Computed values

Al2 Ga1 In1 S6 (#8) by MACE-MPA-0 (machine-learned potential) (remark: without LO-TO splitting) -> top zone-centre optical mode 443 cm-1
Hg1 S2 Zn1 (#186), uniaxially strained by +2.4% along [11-20], zero transverse strain by Stillinger-Weber (force field) (remark: without LO-TO splitting) -> top zone-centre optical mode 438 cm-1
In1 N2 Sc1 (#156) by DFT-PBE (remark: without LO-TO splitting) -> top zone-centre optical mode 548 cm-1
WO3 (Cmcm) by DFT-PBE (remark: without LO-TO splitting) -> top zone-centre optical mode 967 cm-1
Cd1 O10 Sn4 Zn1 (#38) by MACE-MPA-0 (machine-learned potential) (remark: without LO-TO splitting) -> top zone-centre optical mode 689 cm-1
SiGe (I-4m2), -0.8% biaxial strain in the (001) plane by GFN1-xTB (tight binding) (remark: without LO-TO splitting) -> top zone-centre optical mode 439 cm-1; vs measured: Si0.5Ge0.5 (diamond-type random alloy, Fd-3m): highest zone-centre phonon 490 cm⁻¹ (film, 300 K, Raman scattering)
Al1 Ga1 N1 P1 (#156), (10-10)-plane biaxial strain: -3%, cell clamped out of plane by DFT-PBEsol (remark: without LO-TO splitting) -> top zone-centre optical mode 718 cm-1
V6PtSi (Pm-3) by PET-OMat-S (machine-learned potential) (remark: without LO-TO splitting) -> top zone-centre optical mode 321 cm-1
Au2ClI (Amm2) by PBE+D3(BJ) (remark: without LO-TO splitting) -> top zone-centre optical mode 231 cm-1
Mg2ZnO3 (P-3m1) by DFT (LDA) (remark: without LO-TO splitting) -> top zone-centre optical mode 635 cm-1
Bi1 O3 Sc1 (#99), 4 GPa by MACE-MPA-0 (machine-learned potential) (remark: without LO-TO splitting) -> top zone-centre optical mode 600 cm-1
Co3 Fe4 Pt1 (#123) by EAM (force field) (remark: doubtful: it relaxed to a cell whose proportions differ from the given one's by over 8%; without LO-TO splitting) -> top zone-centre optical mode 322 cm-1
O3 Sn1 Zn1 (#12) by DFT-PBE (remark: without LO-TO splitting) -> top zone-centre optical mode 641 cm-1
zinc blende GaSb by LAK (remark: without LO-TO splitting) -> top zone-centre optical mode 237 cm-1; vs measured: highest zone-centre phonon 225.6 cm⁻¹ (zinc blende, Raman scattering)
Fe1 Pd2 Pt1 (#225) by EAM (force field) (remark: without LO-TO splitting) -> top zone-centre optical mode 220 cm-1
Sb2 Se1 Te2, 2D form by DFT (LDA) (remark: without LO-TO splitting) -> top zone-centre optical mode 188 cm-1